Formula & Space group & System & Functional & Remark & Result & expt. \\
\hline
MgTaPtAu & P4/mmm & (2+2) SL & TPSS & - & formation energy -0.47 eV/atom & - \\
ZrSnSi2O8 & P2/c & (2+2) SL & r2SCAN & - & CBM effective mass 0.59 mₑ & - \\
HfMn4Zn & F-43m & - & HSE06 & - & calculated electronic band gap 0.00 eV & - \\
ZrMnGaC & P-6m2 & - & r2SCAN & doubtful & average volume per atom 14.2 Å³ per atom & - \\
CrB-type YGe & - & - & r2SCAN & - & cell parameter a 4.285 Å; unit cell dimension b 10.73 Å; lattice constant c 3.954 Å; calculated density 5.901 g/cm^3; nearest-neighbor distance averaged over all atoms 2.828 Å; mean interatomic distance between yttrium and its 7 nearest neighbouring atoms 3.041 Å & a = 4.262, b = 10.694, c = 3.941 Å (powder, diffraction, on the paper's own axes) \\
RhLiZnGa & Pm & (1+1) SL & PBEsol & - & average volume per atom 13.6 Å³ per atom & - \\
YSiGe & P6/mmm & (3+3) SL & mBEEF & doubtful: it includes the strain energy of another functional's geometry & formation energy -0.44 eV/atom & - \\
RbTlF2 & Amm2 & (3+3) SL & r²SCAN+rVV10 & - & calculated electronic band gap 2.07 eV & - \\
SrCaVO3 & P2/m & 1 + 1 superlattice & HSE06 & not the ground state & mean interatomic distance between calcium and its 6 nearest neighbouring atoms 2.430 Å; mean interatomic distance between strontium and its 6 nearest neighbouring atoms 2.458 Å & - \\
cubic LaAlO3 & - & - & HSE06 & - & CBM effective mass 0.45 mₑ & - \\
TaSeS & P3m1 & 3 + 3 superlattice & rev-vdW-DF2 & - & DOS within ~0.4 eV of EF 0.655 states/eV per atom & - \\
ordered Si0.5Ge0.5S2 & P-3m1 & (1+1) SL & rVV10 & - & directional harmonic mean hole mass ⟨1/mh*⟩⁻¹ 0.545 mₑ; G_Hill 26.29 GPa; E_VRH 65.57 GPa; C11 161.3 GPa; C12 43.03 GPa; C13 11.91 GPa & - \\